PBE gives MnSbSe2I (C2/m, No. 12) a computed energy gap of 0.5 eV.
MACE-MPA-0 (machine-learned potential) gives Li2TaAsO6 (P4/m, No. 83) a compression modulus of 152 GPa.
PBEsol gives ScCuOTe (Pmm2, No. 25) a maximum distance from Te to its first-shell neighbors of 2.526 Å.
PBE predicts that ordered Ge0.125Si0.875 (I-42m, No. 121) has a density of 2.688 g cm⁻³, an avg. NN distance rNN of 2.373 Å, a unit-cell parameter a of 5.499 Å, a lattice parameter c of 11.00 Å and a mean distance between the germanium site and the 4 closest atoms of 2.417 Å.
r2SCAN+rVV10 predicts that BaPbTi2O6 (P4/mmm, No. 123) has a V/N of 12 Å³/atom.
r2SCAN gives LaPbAlNbO6 (F-43m) (-4.5% biaxial strain in the (001) plane, other dimensions held) an avg. NN distance rNN of 2.005 Å, a smallest first-neighbour distance of aluminum of 1.799 Å and a maximum distance from Al to its first-shell neighbors of 1.899 Å.
PBEsol predicts that SbCrO3 (P4mm, No. 99) (under an applied pressure of 6 GPa) has a unit-cell parameter a of 3.759 Å, a lattice parameter c of 3.939 Å, a density of 6.617 g cm⁻³, an avg. NN distance rNN of 1.961 Å and a mean distance between the antimony site and the 4 closest atoms of 2.268 Å.
PBE gives PbSi2C3 (Imm2) a harmonic average of the effective mass of holes over crystal directions of 0.841 mₑ.
SCAN gives GeGa4Te7 (P-3m1, No. 164) a mean density of states in a window of roughly ±0.4 eV centred on EF of 0.410 states/eV per atom.
revPBE gives Cu6S5Te (P3m1, No. 156) a mean density of states in a window of roughly ±0.4 eV centred on EF of 0.824 states/eV per atom.
PBE+D3(BJ) gives ordered CdSe0.5Te0.5 (P-4m2, No. 115) a V/N of 31 Å³/atom.
r2SCAN gives Pd2Ni5 (C2/m) (no spin) (remark: doubtful: it includes the strain energy of another functional's geometry) a relative energy E_rel (FM-initialized state taken as zero) of 148.7 meV per Ni atom.
PBEsol gives ordered NiGe0.25Si0.75 (R3, No. 146) (remark: without LO-TO splitting) an ω_max(Γ) of 372 cm-1.
PBEsol predicts that IrNi5Cu2Al8 (Cmmm, No. 65) (+2% (001) biaxial strain, out-of-plane dimension fixed) has an avg. NN distance rNN of 2.518 Å, a smallest first-neighbour distance of copper of 2.532 Å and a maximum distance from Cu to its first-shell neighbors of 2.568 Å.
optB86b-vdW predicts that a free-standing 2D crystal of InSbSe3 (remark: doubtful) has an electron affinity χ of 5.3 eV.
PBEsol gives ordered Cd0.5Zn0.5S0.75Se0.25 (P3m1, No. 156) ((0001) plane strained biaxially by +1%) an ε⊥ (normal to the (0001) plane) of -0.741 %.
PBEsol predicts that Ni3Fe (R-3m, No. 166) has a unit-cell parameter a of 2.460 Å, a lattice parameter c of 24.18 Å, a density of 9.117 g cm⁻³ and an avg. NN distance rNN of 2.460 Å.
PBEsol predicts that FeNiO2 (P3m1, No. 156) (remark: doubtful: it includes the strain energy of another functional's geometry) has a formation energy of -0.7 eV per atom.
PW91 predicts that ordered ZnSe0.5Te0.5 (P-6m2, No. 187) has a mean density of states in a window of roughly ±0.2 eV centred on EF of 0.229 states/eV per atom and an average vF of 5.003 10⁵ m/s.
PBE gives zinc blende tin monocarbide (F-43m, No. 216) (remark: without LO-TO splitting) an ω_max(Γ) of 539 cm-1.
LDA gives CaGaSnH (P3m1) a V/N of 19 Å³/atom. In experiments on it, the volume is 20.68 Å³/atom (diffraction).
PBE gives SrPbCuO3 (Imm2, No. 44) (under an applied pressure of 2.5 GPa) a V/N of 15 Å³/atom.
PBE gives niccolite (nickel monoarsenide) (under an applied pressure of 10 GPa) a mean density of states in a window of roughly ±0.2 eV centred on EF of 0.531 states/eV per atom, an average vF of 5.652 10⁵ m/s, an isotropically averaged Drude plasma energy of 6.629 eV, an intraband plasma energy for polarisation parallel to the basal plane of 6.591 eV, a Drude plasma energy ħω_p along the c axis of 6.704 eV and an orientationally averaged ρλ figure of merit of 8.284 10⁻¹⁶ Ω m².
PBE predicts that a free-standing 2D crystal of indium(II) sulfide (InS) (in-plane εxx = εyy = +0.5%) has an IP of 5.8 eV.